DFT results

Zr3SiO8 (space group I-42m) was studied in hybrid DFT (HSE06), where its computed smallest direct band-gap energy Eg,dir equals 5.86 eV and its computed energy gap including spin-orbit interaction equals 5.65 eV.

monoclinic ZrTaO4 (space group P21/c, monoclinic) was studied in hybrid DFT (HSE06), where its computed smallest direct band-gap energy Eg,dir equals 1.07 eV, its density equals 7.55 g cm⁻³ and its energy relative to competing phases equals 119 meV per atom.

Within hybrid DFT (HSE06), hexagonal LuCuO2 (space group P63/mmc, hexagonal) is found to have a computed smallest direct band-gap energy Eg,dir of 4.13 eV.

WCl4 (space group C2/m) was studied in hybrid DFT (HSE06), where its computed smallest direct band-gap energy Eg,dir equals 1.19 eV.

Within hybrid DFT (HSE06), CuNbO3 (space group C2/m) is found to have a computed smallest direct band-gap energy Eg,dir of 2.43 eV, a computed energy gap including spin-orbit interaction of 2.36 eV, a density of 4.83 g cm⁻³ and an energy relative to competing phases of 12 meV per atom. Experiment gives CuNbO3 (C2/m) a smallest direct gap of 2.09 eV (powder, diffuse reflectance) and a band gap of 2.0 eV.

Within r2SCAN+rVV10, monoclinic Cu2MgSiTe3S (space group Cm, monoclinic) is found to have a computed smallest direct band-gap energy Eg,dir of 1.20 eV.

monoclinic Er3ScS6 (space group P21/m, monoclinic) was studied in hybrid DFT (HSE06) (remark: 4f levels left out), where its computed smallest direct band-gap energy Eg,dir equals 1.78 eV.

Within hybrid DFT (HSE06), Ca2Ga4Si5O18 (space group Cccm) is found to have a computed smallest direct band-gap energy Eg,dir of 6.05 eV.